Calculated properties

As measured, unstrained Mo2C (alpha-Mo2C, orthorhombic, Pbcn) has a band gap of 0 eV (a metal, no gap).
Task: estimate the OFR2 result for orthorhombic molybdenum hemicarbide (under biaxial strain of +1.5% in the (100) plane).
Answer: calculated electronic band gap 0.00 eV

Task: estimate the PET-OMat-S (machine-learned potential) result for tetragonal Nb₃Ag [P4/nmm, tetragonal].
Answer: softest optical mode frequency at q = 0 (negative if unstable) 33.97 cm-1

Task: estimate the HISS result for monoclinic Cr₃W₆Mo₂ [C2/m, monoclinic].
Answer: calculated electronic band gap 0.00 eV

Q: What does PBEsol give for orthorhombic MnFe₁₄Co [Cmmm, orthorhombic] (uniaxially strained by -0.5% along [100])?
A: The electronic density of states near the Fermi level (within about 0.4 eV) is 0.988 states/eV per atom, the spin polarisation of the electronic states near the Fermi level is 31.21 %, the highest spin magnetic moment among all atomic sites is 2.290 μB, the strain energy is 0.197 meV atom⁻¹ and the σ (uniaxial, tension positive) is -1.052 GPa.

Task: estimate the BEEF-vdW result for cubic BaSrHgPb [F4̄3m, cubic].
Answer: longitudinal sound velocity vl (polycrystalline) 2.593 km/s, shear sound speed (polycrystalline) 1.567 km/s and ΘD (elastic) 154.1 K

Task: estimate the PBEsol result for PrMo2Si2C [P4/mmm].
Answer: electronic density of states near the Fermi level (within about 0.2 eV) 0.504 states/eV per atom

Task: estimate the vdW-DF-cx result for trigonal Cu₇Au₂ [P3̄1m, trigonal] (remark: doubtful: it includes the strain energy of another functional's geometry).
Answer: E_f 0.04 eV atom⁻¹

Task: estimate the PBEsol result for tetragonal Pb₂SeTe [P4/mmm, tetragonal].
Answer: atomic volume 31.0 Å³ per atom

Q: What does r2SCAN give for Cu3Al [P63/mmc] (-1.5% biaxial strain in the (10-10) plane)?
A: The calculated electronic band gap is 0.00 eV.

Measurements on BiO2 (P21/m) find a volume of 23.80 Å³/atom (298 K, diffraction).
Task: estimate the PET-OMat-S (machine-learned potential) result for tetragonal BiO₂ (dibismuth tetroxide) [P4₂/mnm, tetragonal].
Answer: atomic volume 16.0 Å³ per atom

In the lab, CdTe (zincblende, F-43m) shows a Poisson's ratio of 0.41.
Q: What does PET-OMAD-S+D3(BJ) (machine-learned potential) give for rhombohedral CdTe (cadmium(II) telluride) [R3̄m, rhombohedral]?
A: The stiffness matrix element C44 is 23.93 GPa and the Poisson's ratio from the Hill-averaged bulk and shear moduli is 0.292.

Task: estimate the LDA result for orthorhombic PtAgCu₂ [Pmm2, orthorhombic] (remark: doubtful: it includes the strain energy of another functional's geometry).
Answer: E_f 0.05 eV atom⁻¹

Q: What does r2SCAN give for cubic Sc₃GeN [Pm3̄m, cubic] (P = 12 GPa)?
A: The atomic volume is 15.1 Å³ per atom.

Q: What does r2SCAN give for monoclinic Mg₃Y₂CuAu [C2, monoclinic] (C2 site ordering)?
A: The electronic density of states near the Fermi level (within about 0.4 eV) is 0.582 states/eV per atom and the energy relative to the Amm2 ordering is 5.067 meV atom⁻¹.

Task: estimate the LDA result for Ca2Ir4InGe3 [P-4m2].
Answer: electronic density of states near the Fermi level (within about 0.2 eV) 0.439 states/eV per atom

Q: What does r2SCAN give for orthorhombic Au₂HgSnS₂Te₂ [Fmm2, orthorhombic]?
A: The crystallographic density Dx is 7.498 g/cm^3, the unit cell dimension b is 8.837 Å and the average distance from the Au site to its 4 nearest neighbors is 2.631 Å.